## TiHfSe2Te2 in P3m1, #156, P = 1.5 GPa
DFT (LDA) results
density of states within about 0.2 eV of the Fermi energy: 0.349 states/eV per atom

## CdSnSTe in P2/m
AM05 results
density of states within about 0.2 eV of the Fermi energy: 0.188 states/eV per atom

## NiIr8 in I4/mmm, #139, ε_biax = -1% in the (110) plane
SevenNet-l3i5 (machine-learned potential) results
strain energy: 3.049 meV per atom
⟨σ_∥⟩ (tension positive): -3.461 GPa

## TiMn2S6 in C2/m, at 1 GPa
DFT (LDA) results
density of states within about 0.2 eV of the Fermi energy: 0.398 states/eV per atom
spin polarization around the Fermi energy: -24.19 %
maximum local spin moment: 2.591 μ_B

## Ga3Cr7 in C2/m, #12, uniaxially strained by +3% along [010]
PBEsol+DMFT results
maximum long-time d-shell magnetic moment in the paramagnetic phase: 0.943 μ_B
largest instantaneous d-electron local moment: 2.269 μ_B
quasiparticle mass enhancement factor m*/m_b: 1.682

## Al2Ba3Ge2 in Immm, #71
DFT (LDA) results
density of states within about 0.2 eV of the Fermi energy: 0.565 states/eV per atom

## InAg4Sc5 in P4/mmm, #123, ε_biax = +0.75% in the (001) plane
DFT (r2SCAN) results
a-axis length: 3.459 Å
c lattice constant: 17.23 Å
crystal density: 6.211 g/cm3
average distance from each atom to its closest neighbor: 2.974 Å
shortest bond length from In to its first coordination sphere: 3.096 Å
longest In bond length in the first coordination shell: 3.552 Å

## Nb2SnO6 in C2/c
evGW0@r²SCAN results
calculated E_g: 3.31 eV
experiment: optical gap 2.33 eV (roughly, with about 2.45 eV in most powders from a flux, at an unstated temperature, by diffuse reflectance)